crystal & symmetry & theory & volume per atom [A^3/atom] & experiment \\
\hline
Fe₃MnO₇Sr & Cc & r2SCAN+U & 12.9 & - \\
Cl₂Pd & C2/m & HSE06+D3 & 22.8 & Cl2Pd (Pnnm): volume = 23.33 Å³/atom (diffraction) \\